Computed values

Within r2SCAN+U, CuFeCr<sub>2</sub>O<sub>7</sub> [P1] is found to have a nearest neighbours (Cr–O) of 1.65 Å, a nearest neighbours (Fe–O) of 1.92 Å and a nearest neighbours (Cu–O) of 1.93 Å. ZrRuIrIn [F-43m] was studied in r²SCAN, where its interband ε2 (0.5 eV) equals 18, its interband ε2 (0.75 eV) equals 19, its interband ε2 (1 eV) equals 25, its interband ε2 (1.25 eV) equals 29, its interband ε2 (1.5 eV) equals 32 and its interband ε2 (2 eV) equals 23. Tl2PbCu(NO2)6 [Fmmm] was studied in r2SCAN+U, where its volume equals 14.0 Å³ per atom. As measured, Tl2PbCu(NO2)6 (Fm-3) has a volume of 14.06 Å³/atom (diffraction). Within r2SCAN+rVV10, Ba<sub>3</sub>Zr<sub>2</sub>S<sub>7</sub> [I4/mmm] is found to have a volume of 26.6 Å³ per atom. In experiments on Ba3Zr2S7 (I4/mmm), the volume is 26.55 Å³/atom (295 K, diffraction). PbCdInCl5 [C2/c] was studied in r2SCAN+rVV10, where its energy above hull equals 99 meV/atom, its cohesive energy equals 2.95 eV/atom, its density equals 4.06 g/cm³ and its formation energy with spin-orbit coupling equals -1.202 eV/atom. K<sub>4</sub>(O<sub>2</sub>)F<sub>6</sub> [P-1] was studied in r²SCAN, where its electrons per atom (filled shells, K 3p) equals 6.0, its band centre from the valence band top (filled shells, K 3p) equals -9.91 eV, its electrons per atom (filled shells, O 2p) equals 3.3, its band centre from the valence band top (filled shells, O 2p) equals -8.13 eV, its electrons per atom (filled shells, F 2p) equals 5.7 and its band centre from the valence band top (filled shells, F 2p) equals -1.05 eV. Within r²SCAN, Cr4USe8 [R-3m, no. 166] is found to have a mean Bader charge (Cr) of 1.25 e, a mean Bader charge (U) of 1.97 e and a mean Bader charge (Se) of -0.87 e. Within r2SCAN+rVV10, LaCeI<sub>4</sub> [P2/m] is found to have a volume of 39.8 Å³ per atom. Sc<sub>3</sub>Mg<sub>2</sub> [P4/mmm] was studied in r²SCAN, where its states at the Fermi level equals 0.90 per eV per atom. Ba2YGaTe5 [Cmc21] was studied in r2SCAN+rVV10, where its elastic constant (C11) equals 72.1 GPa, its elastic constant (C12) equals 18.4 GPa, its elastic constant (C13) equals 26.7 GPa, its elastic constant (C22) equals 43.2 GPa, its elastic constant (C23) equals 24.2 GPa and its elastic constant (C33) equals 45.6 GPa. Within r²SCAN, TiPd<sub>9</sub>Zn<sub>2</sub> [P4/mmm] is found to have an electrons per atom (filled shells, Ti 3d) of 2.7, a band centre from the Fermi level (filled shells, Ti 3d) of -2.49 eV, an electrons per atom (filled shells, Pd 4d) of 9.4, a band centre from the Fermi level (filled shells, Pd 4d) of -2.74 eV, an electrons per atom (filled shells, Zn 3d) of 10 and a band centre from the Fermi level (filled shells, Zn 3d) of -6.88 eV. Within r²SCAN, Y6Al3S14 [P3] is found to have a plasma frequency of 0.69 eV, a rms Fermi velocity of 1.18 ×10⁵ m/s, a resistivity times mean free path of 141 ×10⁻¹⁶ Ω m², a lowest plasma frequency of 0.26 eV, a highest plasma frequency of 0.83 eV and a resistivity times mean free path along best axis of 102 ×10⁻¹⁶ Ω m². Cs<sub>2</sub>RbCu<sub>2</sub>Br<sub>6</sub> [C2/m] was studied in r2SCAN+rVV10, where its site moments (Cu) equals 0.30 μB. Tc3NiP4 [Pm] was studied in r²SCAN, where its permittivity at 633 nm (ε1) equals 10 and its permittivity at 633 nm (ε2) equals 20. Within r²SCAN, ordered Sr<sub>0.5</sub>Ca<sub>0.5</sub>Cu<sub>2</sub>Ge [P-6m2] is found to have a plasma frequency of 4.71 eV, a rms Fermi velocity of 7.47 ×10⁵ m/s, a resistivity times mean free path of 17.6 ×10⁻¹⁶ Ω m², a lowest plasma frequency of 2.56 eV, a highest plasma frequency of 5.48 eV and a resistivity times mean free path along best axis of 13.6 ×10⁻¹⁶ Ω m². UCoB<sub>4</sub> [Pbam] was studied in r²SCAN (remark: metallic, and in good metals electrons carry most of the heat), where its bulk over shear modulus equals 1.16, its longitudinal sound speed equals 6.90 km/s, its transverse sound speed equals 4.37 km/s, its mean sound speed equals 4.81 km/s, its Debye temperature equals 673 K and its minimum lattice thermal conductivity equals 1.9 W/(m K). Pt<sub>2</sub>HfIn [P6<sub>3</sub>/mmc] was studied in r²SCAN, where its electrons per atom (filled shells, Pt 5d) equals 8.9, its band centre from the Fermi level (filled shells, Pt 5d) equals -3.68 eV, its electrons per atom (filled shells, Hf 5d) equals 2.8, its band centre from the Fermi level (filled shells, Hf 5d) equals -2.87 eV, its electrons per atom (filled shells, In 5s) equals 1.1 and its band centre from the Fermi level (filled shells, In 5s) equals -6.63 eV. Within r2SCAN+rVV10, C7H3BaNO4 [C2/c] is found to have an electron density of states mass of 5.3 m_e, an effective density of conduction states at 300 K of 3.1e+20 per cm³, a distance to the next conduction band of 0.00 eV, a hole mass of 15 m_e, a hole density of states mass of 11 m_e and an effective density of valence states at 300 K of 9.4e+20 per cm³. VHSe<sub>2</sub> [R3m] was studied in r2SCAN+rVV10, where its volume equals 15.1 Å³ per atom. ZnCrPa2O8 [C2/m] was studied in r²SCAN, where its formation energy equals -2.92 eV per atom. Mg<sub>2</sub>Pt<sub>4</sub>Cu<sub>3</sub> [C2/m] was studied in r²SCAN, where its resistivity times mean free path along worst axis equals 15.2 ×10⁻¹⁶ Ω m². Within r²SCAN, Mg<sub>4</sub>NiGa<sub>3</sub> [Pmm2] is found to have an interband ε2 (0.5 eV) of 92, an interband ε2 (0.75 eV) of 51, an interband ε2 (1 eV) of 30, an interband ε2 (1.25 eV) of 27, an interband ε2 (1.5 eV) of 30 and an interband ε2 (2 eV) of 25. Within r2SCAN+rVV10, C10H7F3N2O2 [P21] is found to have an electron effective mass of 34.00 electron masses. Ca<sub>2</sub>GdSbO<sub>6</sub> [Pc] was studied in r2SCAN shifted to the HSE06 gap, where its refractive index at 589 nm (nearly perpendicular to the ab plane) equals 1.90, its refractive index at 589 nm (along b) equals 1.93 and its refractive index at 589 nm (at 7° from a) equals 1.93. Cs3K2InCl6 [C2/m] was studied in r2SCAN+SOC, where its valence spin splitting equals 0.00 meV, its valence spin splitting coefficient α equals 0.00 eV Å, its conduction spin splitting equals 0.00 meV and its conduction spin splitting coefficient α equals 0.00 eV Å. Within r2SCAN+U, Cs<sub>2</sub>Li<sub>2</sub>FeO<sub>4</sub> [P-1] is found to have a nearest neighbours (Fe–O) of 1.75 Å, a nearest neighbours (Li–O) of 1.93 Å and a nearest neighbours (Cs–O) of 2.87 Å. Within r2SCAN shifted to the HSE06 gap, Sr2InRuO6 [Fm-3m] is found to have a refractive index at long wavelengths of 2.23, an electronic permittivity of 4.96, a refractive index at 589 nm of 2.36, an onset of direct absorption at 1 per μm of 3.04 eV, a theoretical onset above band gap of 0.54 eV and an onset of direct absorption at 10 per μm of 3.13 eV. Within r²SCAN, Cu3Zn2Ga8 [P2/m] is found to have a resistivity times mean free path along worst axis of 13.2 ×10⁻¹⁶ Ω m². Zr<sub>10</sub>AlSnSb<sub>4</sub> [I422] was studied in r²SCAN, where its electrons per atom (filled shells, Sn 5p) equals 3.0, its band centre from the Fermi level (filled shells, Sn 5p) equals -3.20 eV, its electrons per atom (filled shells, Sb 5s) equals 1.5, its band centre from the Fermi level (filled shells, Sb 5s) equals -10.28 eV, its electrons per atom (filled shells, Sb 5p) equals 3.6 and its band centre from the Fermi level (filled shells, Sb 5p) equals -3.68 eV. Within r²SCAN, SrMgSn(PO<sub>4</sub>)<sub>2</sub> [P-1] is found to have an electrons per atom (filled shells, Sn 5s) of 1.6, a band centre from the valence band top (filled shells, Sn 5s) of -3.61 eV, an electrons per atom (filled shells, Sn 5p) of 1.2, a band centre from the valence band top (filled shells, Sn 5p) of -3.25 eV, an electrons per atom (filled shells, P 3p) of 1.0 and a band centre from the valence band top (filled shells, P 3p) of -5.67 eV. Mg<sub>5</sub>Cu<sub>2</sub>Ga<sub>5</sub> [C2/m] was studied in r²SCAN, where its interband ε2 (0.5 eV) equals 98, its interband ε2 (0.75 eV) equals 54, its interband ε2 (1 eV) equals 37, its interband ε2 (1.25 eV) equals 32, its interband ε2 (1.5 eV) equals 32 and its interband ε2 (2 eV) equals 22. CaB<sub>3</sub>O<sub>5</sub>(OH) [Pna2<sub>1</sub>] was studied in HSE06, where its theoretical band gap equals 7.55 eV.